DFT results

With r²SCAN+rVV10, we obtain for the iron aluminum boride Fe₂AlB₂ (Cmmm, #65) a net magnetization of 0.59 Bohr magnetons per atom. Experiment gives it a saturation moment per atom of 0.48 μB (2 K, saturation magnetisation). With PBEsol, we obtain for cubic perovskite RbCoF₃ a net magnetization of 0.00 Bohr magnetons per atom. With PBE, we obtain for intermetallic HfMn₆Sn₆ (P6/mmm, #191) (+1.5% isotropic strain within the (0001) plane) a net magnetization of 1.02 Bohr magnetons per atom. Calculations on antifluorite K2ReBr6 (Fm-3m) (+2.4% biaxial strain in the (001) plane, other dimensions held) with PBE (remark: not the ground state) yield a net magnetization of 0.33 Bohr magnetons per atom. With HSE03, we obtain for the zirconium chromium nitride ZrCr₃N₄ (Cmmm, #65) (remark: not the ground state) a net magnetization of 1.06 Bohr magnetons per atom. With PBE, we obtain for the vanadium niobium oxide VNbO₄ (Pmmm, #47) (+1% isotropic strain within the (001) plane) a net magnetization of 0.28 Bohr magnetons per atom. Calculations on epsilon-LiV₂O₅ with PBE yield a net magnetization of 0.12 Bohr magnetons per atom. Calculations on the lithium iron oxide Li₂FeO₃ (C2/m, #12) with PBE+U yield a net magnetization of 0.67 Bohr magnetons per atom.